crystal & space group & theory & bulk modulus B_0 [GPa] & measured \\
\hline
spinel trinickel tetraselenide & - & DFT (r2SCAN) & 88 & - \\
MnN & P4/mmm & DFT (r2SCAN) & 123 & MnN (I4/mmm): bulk modulus = 173 GPa (powder, X-ray diffraction in a diamond anvil cell) \\
rhombohedral Sc5Se6S2 & No. 166 & r²SCAN+rVV10 & 52 & - \\
cubic V2Zr2O & No. 227 & DFT (PBEsol) & 173 & - \\
rhombohedral Ca2Ge3O8 & No. 167 & DFT (r2SCAN) & 126 & - \\
trigonal BeCu6Er6Si5 & No. 157 & DFT (r2SCAN) & 101 & - \\
rhombohedral HfCsSbTe & No. 160 & r²SCAN+rVV10 & 37 & - \\
alpha-PbO2 & Pbcn & DFT (r2SCAN) & 125 & bulk modulus = 141 GPa (II) \\
tetragonal CrKP & No. 129 & r²SCAN+rVV10 & 18 & - \\
Ca2Ru2Al2B & C2/m & DFT (r2SCAN) & 73 & - \\
cubic W4Th3N12 & No. 204 & DFT (r2SCAN) & 265 & - \\
hexagonal SnCuY & No. 186 & DFT (r2SCAN) & 84 & - \\
maleevite (BaSi2B2O8) & - & DFT (r2SCAN) & 76 & - \\
NaNiAsO4 & R-3 & r²SCAN+U+rVV10 & 82 & - \\
monoclinic Ta17C9N10 & No. 12 & DFT (r2SCAN) & 313 & - \\
triclinic V2PdO6 & No. 2 & r²SCAN+U+rVV10 & 32 & - \\
cubic GaRhSc2 & No. 225 & DFT (r2SCAN) & 116 & - \\
rhombohedral AcSBr & No. 166 & r²SCAN+rVV10 & 46 & - \\
ErPt & P63/mmc & DFT (PBEsol) & 116 & - \\
orthorhombic CaSrI4 & No. 19 & r²SCAN+rVV10 & 23 & - \\
orthorhombic Hg2Pd9Ca & No. 69 & DFT (r2SCAN) & 138 & - \\
monoclinic V24Sc6C25 & No. 8 & DFT (r2SCAN) & 221 & - \\
monoclinic SrBa2Cs2O4 & No. 12 & r²SCAN+rVV10 & 32 & - \\
cubic InCsF3 & No. 225 & DFT (PBEsol) & 37 & - \\